barium copper antimonide (BaCu4Sb2) (R-3m)
functional: DFT-HSE06
remark: doubtful: it includes the strain energy of another functional's geometry
heat of formation: -0.39 eV/atom

silicon diselenide (Ibam), pressure: 2 GPa
functional: TASK
median optical excitation energy: 7.684 eV

alpha-nitrogen (Pa-3), -3.6% strain along the [110] axis, no transverse cell relaxation
functional: DD-RSH-CAM
theoretical band gap: 14.74 eV
experiment: N2 (Pa-3): optical gap 8.5 eV (film, 6 K, VUV absorption)

beryllium copper gallium sulfide (BeCuGaS3) (Cc)
functional: MACE-MPA-0+D3(BJ) (machine-learned potential)
V/N: 16.8 Å3/atom